Pt (space group Fm-3m, no. 225) (+1.2% biaxial strain parallel to (001)) was studied in PBEsol, where its calculated band gap equals 0.00 eV. Measurements on unstrained Pt (Fm-3m) find a band gap of 0 eV (a metal, no gap).
Al2PAs (space group R3m) was studied in r2SCAN, where its volume equals 21.6 Å³/atom.
Nb (space group Im-3m, no. 229) was studied in PBE, where its longitudinal speed of sound in a polycrystal equals 4.992 km/s, its transverse speed of sound in a polycrystal equals 1.903 km/s and its elastic Debye temperature equals 244.8 K. Experiment gives it a longitudinal speed of sound of 5.06 km/s, a transverse speed of sound of 2.09 km/s and a Debye temperature of 276 K (bcc, calorimetric).
Within HSE06@PBE, beta-cristobalite SiO2 (space group I-42d, no. 122) (+2% biaxial strain parallel to (001), zero out-of-plane strain) is found to have a calculated band gap of 7.48 eV. In the lab, unstrained SiO2 (quartz, P3121) shows a band gap of 9.0 eV (approximate).
C2 Ti1 W1 (space group P-4m2, no. 115) was studied in r2SCAN, where its resistivity times mean free path, ρλ (in the basal plane) equals 10.00 10⁻¹⁶ Ω m² and its resistivity times mean free path, ρλ (along c) equals 17.33 10⁻¹⁶ Ω m².
rock salt PbS was studied in LDA, where its calculated smallest direct gap equals 0.179 eV. Measurements on PbS (Fm-3m) find a smallest direct gap of 0.41 eV (rocksalt, 300 K, direct).
half-Heusler MgNiSb (space group F-43m, no. 216) was studied in PBEsol (remark: without LO-TO splitting), where its highest zone-center phonon equals 258 cm-1.
Ru2Rh (space group P-3m1) was studied in PBEsol, where its elastic constant C13 equals 148.4 GPa, its elastic constant C33 equals 664.3 GPa, its elastic constant C44 equals 176.6 GPa, its Drude plasma energy (mean over directions) equals 8.813 eV, its Drude plasma energy (in the basal plane) equals 9.607 eV and its Drude plasma energy (along c) equals 6.957 eV.
Within r2SCAN, Mo1 Ta1 W2 (space group P4/mmm, no. 123) (remark: doubtful) is found to have a mean Fermi velocity of 8.051 10⁵ m/s.
Ga2 Y1 (space group P6/mmm, no. 191) (-0.75% biaxial strain parallel to (11-20)) was studied in PBEsol, where its strain normal to the (11-20) plane equals 0.399 %.
Within r2SCAN, C1 N1 Na1 O1 (space group R3m, no. 160) (-1.5% biaxial strain parallel to (0001)) is found to have a volume of 13.5 Å³/atom. As measured, unstrained C1 N1 Na1 O1 (R3m) has a volume of 13.93 Å³/atom (diffraction).
Ba1 Li5 (space group P6/mmm, no. 191) was studied in PBEsol, where its volume equals 28.1 Å³/atom.